Simulation summary

| compound | symmetry | case | measured | method | result |
|---|---|---|---|---|---|
| TiSiC2 | P6_3mc | As_C defect (next to 1 Si and 3 Ti), 1 out of 16 | - | PBE | a 3.258 Å; c 10.72 Å; mean dopant-site bond length (CN = 4) 2.337 Å; relative change in mean atomic volume 4.183 % |
| monoclinic BaBiO3 | C2/m | - | a = 6.182, b = 6.136, c = 8.663 Å (monoclinic distorted perovskite, ceramic, 300 K, X-ray powder diffraction, on the paper's own axes) | r²SCAN | a 10.64 Å; unit-cell edge length b 6.150 Å; c 6.207 Å; angle β between the conventional lattice vectors a and c 125.3 degrees |
| SnGe4Si7 | Cm | P_Si defect (site 2 of 7), 14.3% P substitution | - | r²SCAN | a 20.23 Å; unit-cell edge length b 3.972 Å; c 6.904 Å; mean dopant-site bond length (CN = 4) 2.372 Å; relative change in mean atomic volume -1.121 % |
| ScAl3O6 | R3 | Ca_Sc defect, 1 out of 4 | - | r²SCAN | a 4.935 Å; c 13.24 Å; mean dopant-site bond length (CN = 6) 2.280 Å; relative change in mean atomic volume 1.026 % |